Computed values

Within LDA, rhombohedral Zn₂HfSiO₆ (R3) is found to have a hole mass (harmonic mean over directions) of 2.916 m_e.

A sheet of Hf2ZrSnS8 (C2/m) (2 layers) was studied in LDA, where its hole mass (harmonic mean over directions) equals 0.314 m_e.

Al replacing Ge (Al_{Ge}) (site 2 of 2) in orthorhombic La₅Ge₂Te (Fmmm) (site fraction 1/8) was studied in r²SCAN, where its lattice constant a equals 11.99 Å, its lattice constant b equals 11.78 Å, its lattice constant c equals 13.93 Å, its mean distance from the doped site to its 9 nearest neighbours equals 3.212 Å and its change in volume per atom equals 0.194 %.

The (100) surface of orthorhombic Ca₂Ni₂Zn (Immm) (8.2 Å thick) was studied in r²SCAN, where its surface energy equals 1.01 J/m².

LaMoN3 (P21/m) was studied in r2SCAN0, where its calculated band gap equals 3.29 eV.

Within r2SCAN+rVV10+SOC, Y substituting for La (site 2 of 2) in La3Co2Ni4 (C2/m) (1 in 9) is found to have a substitution energy of -0.26 eV.

rhombohedral BaIn₂O₄ (R3̄m) was studied in PBEsol, where its volume equals 17.1 Å³ per atom. As measured, BaIn2O4 (P21/c) has a volume of 14.68 Å³/atom (diffraction).

Within LDA, the (100) surface of tetragonal SrAg₄ (I4/mmm) (4.3 Å thick) (remark: doubtful) is found to have a work function of 4.24 eV.

The (010) surface of Al6PAs5 (Cm) (6.0 Å film) was studied in LDA, where its calculated smallest direct gap equals 0.346 eV.

Within HISS, the (112̄0) surface of rhombohedral zinc(II) selenide (R3m) (8.0 Å thick) is found to have an ionization potential of 6.75 eV. Measurements on ZnSe (F-43m) find an ionisation energy of 6.82 eV (vacuum-cleaved surface).

Within PBEsol, orthorhombic HfTi₂AlN (Cmcm) is found to have an energy of formation of -1.06 eV per atom.

K substituting for La (next to 4 Cu, 10 Ge and 1 Pt) in La2PtCuGe4 (C2) (1 in 8) was studied in HSE06, where its substitution energy equals 3.10 eV.

Within PBEsol, the (10-10) surface of Ti6CoS2 (P-62m) (5.8 Å film) is found to have a mean distance to the nearest neighbour of 2.438 Å, a distance between the film's outermost nuclei of 4.300 Å and a shortest distance between two atoms of 2.352 Å.

Within PBEsol, trigonal Ca₂MgO₃ (P3̄m1) (remark: without LO-TO splitting) is found to have a top optical phonon of 555 cm⁻¹.

The (112̄0) surface of hexagonal SrNiCuSi (P6̄m2) (4.0 Å thick) was studied in r²SCAN (remark: doubtful), where its density of states within about 0.2 eV of the Fermi level equals 0.857 states/eV per atom.

Within PBEsol, a neutral native O interstitial (Oᵢ) in cubic YCu₃O₄ (Pm3̄n) (32-atom supercell) is found to have a density of states within about 0.4 eV of the Fermi level of 0.395 states/eV per atom.

Within PBEsol, the (112̄0) surface of trigonal ordered Sr₀.₅Ca₀.₅Si₂ (P3̄m1) (5.9 Å thick) is found to have a work function of 3.78 eV.

Within MS1, the (010) surface of monoclinic SrScCuTe₃ (P2₁/m) (4.2 Å thick) is found to have an ionization potential of 5.28 eV.

Within r²SCAN, rhombohedral ordered PdBiTe₀.₂₅Se₀.₇₅ (R3) is found to have a density of 9.554 g/cm³, a mean distance to the nearest neighbour of 2.704 Å, a lattice constant a of 9.303 Å, a lattice constant c of 11.31 Å, a mean distance from Se to its 4 nearest neighbours of 2.700 Å and a mean distance from Te to its 4 nearest neighbours of 2.761 Å.

Within optB88-vdW, the (101) surface of TaRu3Si2 (P4/mmm) (11.1 Å film) is found to have a density of states within about 0.2 eV of the Fermi level of 0.544 states/eV per atom.

Lu replacing Bi (Lu_{Bi}) in rhombohedral bismuth(III) selenide (site fraction 1/14) was studied in SevenNet-0+D3(BJ) (machine-learned potential), where its substitution energy equals -3.36 eV.

Within LDA, the (101) surface of scheelite zirconium germanate (13.3 Å thick) is found to have an electron affinity of 2.92 eV.

Within r2SCAN-L, VRh6Ga (P4/mmm) is found to have a density of states within about 0.4 eV of the Fermi level of 0.888 states/eV per atom.

Within WC, Sb substituting for Si in reidite (ZrSiO4) (I41/a) (1 in 8) is found to have a net spin moment of the cell of 0.997 μB and a largest spin moment on one atom of 0.274 μB.

Within PBEsol, MnCu4In (P63mc) is found to have a density of states within about 0.4 eV of the Fermi level of 0.370 states/eV per atom, a spin polarisation near the Fermi level of -6.17 % and a largest spin moment on one atom of 3.948 μB. Experiment gives it an ordered moment of 4.5 μB (for Mn, at 22 K, by neutron diffraction).

Within PBEsol, the (112̄0) surface of rhombohedral ordered In₀.₄Ga₀.₆P₀.₂Sb₀.₈ (R3m) (4.3 Å thick) is found to have an electron affinity of 3.83 eV.

Within PET-OMAD-S (machine-learned potential), Ag7Zn2Ga2 (Imm2) (remark: doubtful: it relaxed to a cell whose proportions differ from the given one's by over 8%) is found to have an energy of formation of -0.02 eV per atom.

Within HSE06, orthorhombic chromium antimony trisulfide (Pnma) is found to have a lattice constant a of 8.874 Å, a lattice constant b of 3.633 Å, a lattice constant c of 12.97 Å, a density of 4.289 g/cm³, a mean distance to the nearest neighbour of 2.434 Å and a shortest distance between two atoms of 2.374 Å. As measured, it has a = 8.665, b = 3.619, c = 12.872 Å (diffraction, on the paper's own axes).

Within MGGAC, orthorhombic In₂GaAl₂B₃P₈ (P222) is found to have a hole mass (harmonic mean over directions) of 0.313 m_e.

tetragonal ordered Sr₀.₅Ca₀.₅RhGe (P4mm) was studied in r2SCAN+rVV10, where its density of states within about 0.4 eV of the Fermi level equals 0.543 states/eV per atom.

A neutral native Be interstitial (Beᵢ) in monoclinic BeZn₆S₄Te₃ (Cm) (28-atom supercell) was studied in PBE0-1/3, where its calculated widest gap near the Fermi level equals 2.670 eV and its calculated gap between filled and empty levels equals 2.670 eV.

Within vdW-DF2, the (10-10) surface of ZrNiGa (P-62m) (5.9 Å film) (remark: doubtful: it includes the strain energy of another functional's geometry) is found to have a surface energy of 1.64 J/m².